DFT results

InGa4AlN6 (Cm), neutral Ga vacancy (site 3 of 4), 36-atom cell, from the pure elements by DFT-LDA → energy of formation 7.95 eV
monoclinic ordered WSe0.5Te1.5 (No. 12), 2D form, layer count 1 by rev-vdW-DF2 → mean nearest-neighbour distance 2.641 angstrom, thickness between the outermost atoms 3.720 angstrom, lattice constant a 3.474 angstrom, unit cell dimension b 6.009 angstrom
TaMoS2Se2 (P3m1), Sc substituting for Ta, 1 in 4 by PET-OMAD-S (machine-learned potential) (remark: doubtful: it includes the strain energy of another functional's geometry) → energy of substitution -0.34 eV
tetragonal ordered Ta0.5Nb0.5C (No. 123) by DFT (r2SCAN) → enthalpy of mixing ΔH_mix from the Fm-3m end members TaC and NbC -2.756 meV atom⁻¹
rhombohedral silver bismuth disulfide (No. 166), V_S^× center, 28-atom supercell, referenced to the pure elements by PBEsol+D3(BJ) (remark: doubtful: it includes the strain energy of another functional's geometry) → energy of formation 2.45 eV
monoclinic titanium orthosilicate (No. 12), (100) slab, film 4.4 angstroms in thickness by DFT (PBE) → electron affinity χ 4.40 eV
3R-molybdenum diselenide (No. 160) by HSE06@PBE → calculated energy gap 1.15 eV; vs measured: MoSe2 (3-layer polytype, R3m): optical gap 1.51 eV (nanostructure, 2 layers, photoluminescence)
BiSb7S6Se6, 2D form by rVV10 (remark: doubtful) → VBM depth below vacuum 5.41 eV